When Sr$_3$La$_4$O$_9$ in Cc is calculated with an estimate of Ce³⁺'s light (r2SCAN+U ΔSCF and a learned potential's force constants), the estimated Stokes shift of Ce³⁺ is 0.52 eV and the estimated width of each of Ce³⁺'s two emission bands at 300 K is 290 meV.
When LaGeBO5 in P31 is calculated with an estimate of Ce³⁺'s light (PBEsol ΔSCF and a learned potential's force constants), the estimated Stokes shift of Ce³⁺ is 0.65 eV and the estimated width of each of Ce³⁺'s two emission bands at 300 K is 324 meV.
When barium tetragermanate in P321 is calculated with an estimate of Ce³⁺'s light (r2SCAN+U ΔSCF and a learned potential's force constants), the estimated Stokes shift of Ce³⁺ is 0.15 eV and the estimated width of each of Ce³⁺'s two emission bands at 300 K is 158 meV.
When KNa$_2$GdI$_6$ in R3 is calculated with an estimate of Ce³⁺'s light (r2SCAN+U ΔSCF and a learned potential's force constants), the estimated Stokes shift of Ce³⁺ is 0.09 eV and the estimated width of each of Ce³⁺'s two emission bands at 300 K is 116 meV.
We ran an estimate of Ce³⁺'s light (r2SCAN+U ΔSCF and a learned potential's force constants) on Sr$_3$Al$_2$As$_4$ in C2/c and found that its estimated Stokes shift of Ce³⁺ is 0.15 eV and its estimated width of each of Ce³⁺'s two emission bands at 300 K is 148 meV.
We ran an estimate of Ce³⁺'s light (r2SCAN+U ΔSCF and a learned potential's force constants) on orthorhombic lutetium tungstate and found that its estimated Stokes shift of Ce³⁺ is 0.71 eV and its estimated width of each of Ce³⁺'s two emission bands at 300 K is 379 meV.
We ran an estimate of Ce³⁺'s light (r2SCAN+U ΔSCF and a learned potential's force constants) on Sr$_2$BN$_2$F in Pnma and found that its estimated Stokes shift of Ce³⁺ is 0.52 eV and its estimated width of each of Ce³⁺'s two emission bands at 300 K is 293 meV.
When NaLuCl4 in Pbcn is calculated with an estimate of Ce³⁺'s light (PBEsol ΔSCF and a learned potential's force constants), the estimated Stokes shift of Ce³⁺ is 0.15 eV and the estimated width of each of Ce³⁺'s two emission bands at 300 K is 151 meV.
When BaThCl$_6$ in P$\bar{6}$ is calculated with an estimate of Ce³⁺'s light (r2SCAN+U ΔSCF and a learned potential's force constants), the estimated Stokes shift of Ce³⁺ is 0.19 eV and the estimated width of each of Ce³⁺'s two emission bands at 300 K is 169 meV.
We ran an estimate of Ce³⁺'s light (PBEsol ΔSCF and a learned potential's force constants) on GdMoO$_4$F in P2$_1$/c and found that its estimated Stokes shift of Ce³⁺ is 0.67 eV and its estimated width of each of Ce³⁺'s two emission bands at 300 K is 373 meV.
We ran an estimate of Ce³⁺'s light (PBEsol ΔSCF and a learned potential's force constants) on barium thiosilicate in P2$_1$/m and found that its estimated Stokes shift of Ce³⁺ is 0.29 eV and its estimated width of each of Ce³⁺'s two emission bands at 300 K is 210 meV.
We ran an estimate of Ce³⁺'s light (PBEsol ΔSCF and a learned potential's force constants) on strontium lutetium oxide in Pnma and found that its estimated Stokes shift of Ce³⁺ is 0.25 eV and its estimated width of each of Ce³⁺'s two emission bands at 300 K is 213 meV.
When Sr$_4$Al$_6$O$_{12}$Se in I$\bar{4}$3m is calculated with an estimate of Ce³⁺'s light (r2SCAN+U ΔSCF and a learned potential's force constants), the estimated Stokes shift of Ce³⁺ is 0.14 eV and the estimated width of each of Ce³⁺'s two emission bands at 300 K is 146 meV.
When YSeCl in Pmmn is calculated with an estimate of Ce³⁺'s light (PBEsol ΔSCF and a learned potential's force constants), the estimated Stokes shift of Ce³⁺ is 0.36 eV and the estimated width of each of Ce³⁺'s two emission bands at 300 K is 231 meV.
We ran an estimate of Ce³⁺'s light (r2SCAN+U ΔSCF and a learned potential's force constants) on KNa₂GdBr₆ in P2₁ and found that its estimated Stokes shift of Ce³⁺ is 0.10 eV and its estimated width of each of Ce³⁺'s two emission bands at 300 K is 120 meV.
When Ba$_2$Y(BO$_3$)$_2$Cl in P2$_1$/m is calculated with an estimate of Ce³⁺'s light (r2SCAN+U ΔSCF and a learned potential's force constants), the estimated Stokes shift of Ce³⁺ is 0.22 eV and the estimated width of each of Ce³⁺'s two emission bands at 300 K is 206 meV.